At the GGA-PBEsol level, W3Fe5 (P4/mmm) shows a magnetic moment of 1.13 Bohr magnetons per atom.
At the optB86b-vdW level, Mn3Mo (Immm) (under biaxial strain of -1.6% in the (001) plane) shows a magnetic moment of 0.77 Bohr magnetons per atom.
According to HSE, AgMnInTe3 (P1) (under biaxial strain of +3% in the (100) plane, other dimensions fixed) has a magnetic moment of 0.00 Bohr magnetons per atom.
According to GGA-PBEsol, NbVBr6 (I4/mmm) has a magnetic moment of 0.00 Bohr magnetons per atom.
At the DD-RSH-CAM level, nickel metasilicate (R-3) (uniaxial [0001] strain of -1.5%) shows a magnetic moment of 0.40 Bohr magnetons per atom.
At the GGA-PBEsol level, W4TiC5 (P-6m2) (remark: doubtful: two programs disagree under PBEsol) shows a magnetic moment of 0.05 Bohr magnetons per atom.
According to AM05, CoPt4Cd (P4/mmm) has a magnetic moment of 0.46 Bohr magnetons per atom.
According to GGA-PBEsol, NbVCo10 (C2/m) (remark: doubtful) has a magnetic moment of 0.76 Bohr magnetons per atom.
At the r2SCAN+rVV10 level, Ni9GaGe2 (P-3m1) shows a magnetic moment of 0.12 Bohr magnetons per atom.
According to WC, Ir3Ni (R-3m) has a magnetic moment of 0.00 Bohr magnetons per atom.
According to GGA-PBEsol, Mn2CoIn (P4mm) (remark: doubtful) has a magnetic moment of 0.49 Bohr magnetons per atom. When Mn2CoIn (F-43m) is measured, the saturation moment per atom is 0.475 μB (polycrystal, 5 K, SQUID).
According to MS1, LaMnFeGe2 (I-4m2) has a magnetic moment of 1.19 Bohr magnetons per atom.
According to LDA, vanadium disulfide (R-3m) (under biaxial strain of -0.8% in the (0001) plane) has a magnetic moment of 0.00 Bohr magnetons per atom.
According to LDA, CuAgCoBr4 (I-4) (+1.5% uniaxial strain along [110]) has a magnetic moment of 0.43 Bohr magnetons per atom.
At the HSE level, Cr2Ge2STe3 (R3m) shows a magnetic moment of 1.00 Bohr magnetons per atom.
According to GGA-PBEsol, Ti2Au3 (P4/nmm) has a magnetic moment of 0.06 Bohr magnetons per atom.